Calculated properties

HSEsol run on MgScNO (P4/mmm) finished: calculated band gap = 1.88 eV
B3PW91 run on In4AlP3Sb2 (Imm2), at 8 GPa finished: calculated band gap = 1.50 eV
SG4 run on SrCa3Rh6Zn2 (R3m) finished: calculated band gap = 0.00 eV
HISS run on ZnAg6Al (P-6m2) finished: calculated band gap = 0.00 eV
HSE06+D3(BJ) run on AsTeBr (P63mc), lattice fixed to that of AsSeBr finished: calculated band gap = 0.94 eV
HSE run on chalcopyrite CuGaS2 (I-42d), ε = -3% along [110], all other strain components zero finished: calculated band gap = 2.28 eV [experiment: unstrained CuGaS2 (chalcopyrite, I-42d): band gap 2.5 eV (298 K)]
HISS run on ZrAgAl2 (P4/mmm) finished: calculated band gap = 0.00 eV
HSE run on CdInGaSe2Te2 (C2), at 2 GPa finished: calculated band gap = 1.86 eV
r²SCAN run on MgGeP2 (P-4m2), uniaxial [100] strain of -0.5% finished: calculated band gap = 0.53 eV [experiment: unstrained MgGeP2 (sphalerite, F-43m): band gap 2.0 eV]
GGA-PBEsol run on BaHfAs2O8 (C2/m), P = 16 GPa finished: calculated band gap = 3.64 eV
LDA run on LiAg3I4 (I-42m) finished: calculated band gap = 1.67 eV
GGA-PBEsol run on Li2ZrP2 (P-3m1) finished: calculated band gap = 0.00 eV
GW (G0W0 from HSE06) run on InGa3PAs3 (Pmm2) finished: calculated band gap = 1.49 eV
HSE run on PdIr7Si4 (I-42m) finished: calculated band gap = 0.00 eV
evGW0@r2SCAN run on YAuTe2 (R-3m) finished: calculated band gap = 2.01 eV
HSE03 run on ScTaO4 (C2/c) finished: calculated band gap = 5.21 eV
HSE run on MgSnPAs (I212121), lattice fixed to that of CdSnPAs finished: calculated band gap = 1.56 eV
HSE run on Na2CdSTe (Cm) finished: calculated band gap = 2.21 eV
HSE03 run on MgS2 (R-3m) finished: calculated band gap = 1.94 eV
sX-LDA run on zircon-type LuPO4 (I41/amd), +1.5% uniaxial strain along [001] finished: calculated band gap = 7.65 eV [experiment: unstrained LuPO4 (I41/amd): optical gap 8.6 eV (host exciton creation energy)]
GGA-PBEsol run on SnGeSi (P-3m1), +5.4% [11-20]/[1-100] shear strain finished: calculated band gap = 0.00 eV
r2SCAN+D3(BJ)+SOC run on K5CuSbAs (R3m) finished: calculated band gap = 1.20 eV
DD-r2SCANH run on NaAg3TiS4 (P-43m) finished: calculated band gap = 2.97 eV
MGGAC run on MgPbP2O8 (C2/m), lattice fixed to that of MgSnP2O8 finished: calculated band gap = 2.20 eV
HSE run on ordered In0.25Ga0.75As (Pmm2), -0.5% isotropic strain within the (010) plane finished: calculated band gap = 0.92 eV [experiment: In0.25Ga0.75As (alloy, F-43m): band gap 1.18 eV (film, strained on GaAs, optical measurement)]
HSE run on NaLi2AgHfS4 (P-42m) finished: calculated band gap = 3.75 eV
r2SCAN+D3(BJ) run on Ba3Mg2Cu2As4 (P-3m1) finished: calculated band gap = 0.48 eV
HSE run on TiVRhPt (Pmmm) finished: calculated band gap = 0.00 eV
HISS run on Ba2H3Br (P-3m1) finished: calculated band gap = 3.46 eV
WC run on Bi2O2Se (I4/mmm), +3% isotropic strain within the (100) plane finished: calculated band gap = 0.15 eV
LC-ωPBE run on CoAs2 (P21/c) finished: calculated band gap = 3.88 eV [experiment: band gap 0.35 eV (thermal gap, approximate)]
QSGW run on MgCN2 (P63/mmc), +2.25% [1-100]/[0001] shear strain finished: calculated band gap = 7.07 eV